First-principles data

GLLB-SC predicts that InAl2N3 (Cmc21, #36) has a calculated smallest valence-to-conduction band gap at the same k-point of 3.837 eV.
LDA (VWN) gives h-BN (P63/mmc) (-2% uniaxial strain along [11-20]) a calculated smallest valence-to-conduction band gap at the same k-point of 3.473 eV. Experimentally, BN (hexagonal (h-BN), P63/mmc) has a smallest direct gap of 6.4 eV (film, 300 K, photocurrent spectroscopy).